{"compound": "SnSrNaK", "space_group": "F-43m", "method": "DFT-r2SCAN", "average lattice thermal conductivity at 300 K [W/mK]": 1.079, "orientation-averaged phonon thermal conductivity at 300 K for isotopically pure material [W/mK]": 1.084}
{"compound": "2H-SiGe", "method": "DFT-r2SCAN", "remark": "doubtful: two programs disagree under PBEsol", "average lattice thermal conductivity at 300 K [W/mK]": 119.2, "κph(300 K) perpendicular to the c axis [W/mK]": 124.7, "κL along the c axis at 300 K [W/mK]": 108.2, "orientation-averaged phonon thermal conductivity at 300 K for isotopically pure material [W/mK]": 172.3}
{"compound": "ZnMg5O6", "space_group": "P-4m2", "system": "under an applied pressure of 6 GPa", "method": "DFT-r2SCAN", "average lattice thermal conductivity at 300 K [W/mK]": 25.11, "κph(300 K) perpendicular to the c axis [W/mK]": 24.44, "κL along the c axis at 300 K [W/mK]": 26.46, "orientation-averaged phonon thermal conductivity at 300 K for isotopically pure material [W/mK]": 26.29}
{"compound": "Al5As3Sb2", "space_group": "Imm2", "system": "+2% (001) biaxial strain", "method": "PET-MAD-S 1.6 (machine-learned potential)", "average lattice thermal conductivity at 300 K [W/mK]": 30.70, "orientation-averaged phonon thermal conductivity at 300 K for isotopically pure material [W/mK]": 31.17}
{"compound": "ZnMgO2", "space_group": "P-3m1", "system": "under an applied pressure of 20 GPa", "method": "DFT-r2SCAN", "average lattice thermal conductivity at 300 K [W/mK]": 15.17, "κph(300 K) perpendicular to the c axis [W/mK]": 17.15, "κL along the c axis at 300 K [W/mK]": 11.20, "orientation-averaged phonon thermal conductivity at 300 K for isotopically pure material [W/mK]": 15.85}
{"compound": "lithium aluminium oxide", "space_group": "P41212", "method": "PET-MAD-S 1.6 (machine-learned potential)", "average lattice thermal conductivity at 300 K [W/mK]": 17.99, "κph(300 K) perpendicular to the c axis [W/mK]": 16.41, "κL along the c axis at 300 K [W/mK]": 21.16, "orientation-averaged phonon thermal conductivity at 300 K for isotopically pure material [W/mK]": 18.15, "observed": "thermal conductivity = 13.5 W/(m K) (300 K, experimental value quoted from Ortiz et al.)"}
{"compound": "2H-stannic sulfide", "space_group": "P-3m1", "method": "r2SCAN+D3(BJ)", "average lattice thermal conductivity at 300 K [W/mK]": 11.66, "κph(300 K) perpendicular to the c axis [W/mK]": 16.35, "orientation-averaged phonon thermal conductivity at 300 K for isotopically pure material [W/mK]": 11.92, "observed": "SnS2 (P-3m1): thermal conductivity = 3.45 W/(m K) (nanostructure, 16 nm, in the basal plane, 295 K, microfabricated thermoelectric measurement platform)"}
{"compound": "CuAu-ordered Ga2AsP", "space_group": "P-4m2", "system": "superlattice, 1/1 stacking", "method": "PET-OMat-S (machine-learned potential)", "average lattice thermal conductivity at 300 K [W/mK]": 33.22, "κph(300 K) perpendicular to the c axis [W/mK]": 34.57, "κL along the c axis at 300 K [W/mK]": 30.50, "orientation-averaged phonon thermal conductivity at 300 K for isotopically pure material [W/mK]": 34.00, "observed": "GaP0.5As0.5 (alloy, F-43m): thermal conductivity = 14 W/(m K) (polycrystal, 273 K, Te-, Se- or Si-doped, n = 2-4e18 cm-3)"}
{"compound": "ZnBeSeTe", "space_group": "Pmm2", "system": "+1.2% uniaxial deformation along [001]", "method": "PET-MAD-S 1.6 (machine-learned potential)", "average lattice thermal conductivity at 300 K [W/mK]": 19.07, "orientation-averaged phonon thermal conductivity at 300 K for isotopically pure material [W/mK]": 20.69}
{"compound": "Al5AsSb4", "space_group": "R3m", "system": "-1.6% (0001) biaxial strain", "method": "PET-MAD-S 1.6 (machine-learned potential)", "average lattice thermal conductivity at 300 K [W/mK]": 30.55, "κph(300 K) perpendicular to the c axis [W/mK]": 33.12, "orientation-averaged phonon thermal conductivity at 300 K for isotopically pure material [W/mK]": 31.08}
{"compound": "PbB2Se4", "space_group": "I422", "method": "PET-OMat-S (machine-learned potential)", "average lattice thermal conductivity at 300 K [W/mK]": 2.501, "κph(300 K) perpendicular to the c axis [W/mK]": 0.573, "κL along the c axis at 300 K [W/mK]": 6.356, "orientation-averaged phonon thermal conductivity at 300 K for isotopically pure material [W/mK]": 2.688}
{"compound": "HgTe", "space_group": "F-43m", "system": "-1% uniaxial strain along [110]", "method": "PET-MAD-S 1.6 (machine-learned potential)", "average lattice thermal conductivity at 300 K [W/mK]": 1.325, "orientation-averaged phonon thermal conductivity at 300 K for isotopically pure material [W/mK]": 1.329, "observed": "unstrained HgTe (sphalerite, F-43m): thermal conductivity = 2 W/(m K) (300 K)"}
{"compound": "hexagonal LiO", "space_group": "P63/mmc", "system": "-0.8% biaxial strain in the (10-10) plane", "method": "PET-MAD-S 1.6 (machine-learned potential)", "average lattice thermal conductivity at 300 K [W/mK]": 8.099, "κph(300 K) perpendicular to the c axis [W/mK]": 8.830, "κL along the c axis at 300 K [W/mK]": 6.636, "orientation-averaged phonon thermal conductivity at 300 K for isotopically pure material [W/mK]": 8.205}
{"compound": "tetragonal strontium molybdate(VI)", "method": "DFT-r2SCAN", "average lattice thermal conductivity at 300 K [W/mK]": 3.720, "κph(300 K) perpendicular to the c axis [W/mK]": 3.958, "κL along the c axis at 300 K [W/mK]": 3.244, "orientation-averaged phonon thermal conductivity at 300 K for isotopically pure material [W/mK]": 3.770, "observed": "thermal conductivity = 4 W/(m K) (tetragonal, single crystal, along a, 300 K), thermal conductivity = 4.2 W/(m K) (in the basal plane, 300 K), thermal conductivity = 4.2 W/(m K) (tetragonal, single crystal, along c, 300 K)"}
{"compound": "alpha-hafnium nitride bromide", "method": "PET-OMAD-S+D3(BJ) (machine-learned potential)", "average lattice thermal conductivity at 300 K [W/mK]": 7.504, "orientation-averaged phonon thermal conductivity at 300 K for isotopically pure material [W/mK]": 7.575}
{"compound": "TiSi3C4", "space_group": "P-4m2", "system": "under an applied pressure of 8 GPa", "method": "PET-OMat-S (machine-learned potential)", "average lattice thermal conductivity at 300 K [W/mK]": 117.4, "κph(300 K) perpendicular to the c axis [W/mK]": 148.2, "κL along the c axis at 300 K [W/mK]": 55.91, "orientation-averaged phonon thermal conductivity at 300 K for isotopically pure material [W/mK]": 131.5}